Within LDA, C6H11Cl3O2 in P2_1/c is found to have a volume of 9.1 Å³ per atom. As measured, C6H11Cl3O2 (P21/c) has a volume of 11.18 Å³/atom (203 K, diffraction).
Within EAM (force field), Mg3WNi12 in P4/mmm (remark: doubtful: it relaxed to a cell whose proportions differ from the given one's by over 8%) is found to have a volume of 14.0 Å³ per atom.